Computed values

r2SCAN run on WTiSi2 (Pmm2) finished: atomic volume = 14.6 Å³/atom
PBE run on ordered Cd0.4Zn0.6S (R3m), (0001) in-plane biaxial strain of +1.2% finished: atomic volume = 23.0 Å³/atom
LDA run on ZnSe (P63mc) finished: atomic volume = 21.7 Å³/atom; vs experimental value: ZnSe (F-43m): volume = 22.55 Å³/atom (diffraction)
PET-MAD-S 1.6+D3(BJ) (machine-learned potential) run on Y2ScInN4 (R3m) finished: atomic volume = 13.1 Å³/atom
LDA run on GeSc2Se2Te2 (Imm2), (001) in-plane biaxial strain of -3% finished: atomic volume = 23.2 Å³/atom
r2SCAN run on CaBi2Pb (P4/mmm), +0.5% uniaxial strain along [100] finished: atomic volume = 30.7 Å³/atom
GFN1-xTB (tight binding) run on ordered AlP0.5As0.5 (P3m1) finished: atomic volume = 21.5 Å³/atom
MACE-MPA-0 (machine-learned potential) run on ordered In0.6Ga0.4P0.8As0.2 (R3m) finished: atomic volume = 25.0 Å³/atom
MACE-MPA-0 (machine-learned potential) run on La2CdS4 (Fd-3m) finished: atomic volume = 29.3 Å³/atom
PBE run on TiCoSi (P-62m), (0001) in-plane biaxial strain of -0.5% finished: atomic volume = 12.9 Å³/atom
PET-OMat-S (machine-learned potential) run on In4Te2SeS (Cm) finished: atomic volume = 31.2 Å³/atom
r2SCAN+SOC run on InGaTe2 (I222), -1% biaxial strain in the (010) plane finished: atomic volume = 30.7 Å³/atom
vdW-DF-C09 run on YHf2Zr (P-6m2), 1.5 GPa finished: atomic volume = 23.1 Å³/atom
PET-OMat-S (machine-learned potential) run on hcp Al (P63/mmc) finished: atomic volume = 16.5 Å³/atom; vs experimental value: Al (Fm-3m): volume = 16.60 Å³/atom (diffraction)
PET-MAD-S 1.6 (machine-learned potential) run on tetragonal PbTiO3 (P4mm), (110) in-plane biaxial strain of -3.6% (remark: doubtful: it relaxed to a cell whose proportions differ from the given one's by over 8%) finished: atomic volume = 12.4 Å³/atom; vs experimental value: unstrained PbTiO3 (P4mm): volume = 12.66 Å³/atom (90 K, diffraction)
SCAN run on LaPb3 (Pm-3m) finished: atomic volume = 29.7 Å³/atom; vs experimental value: volume = 30.16 Å³/atom (diffraction)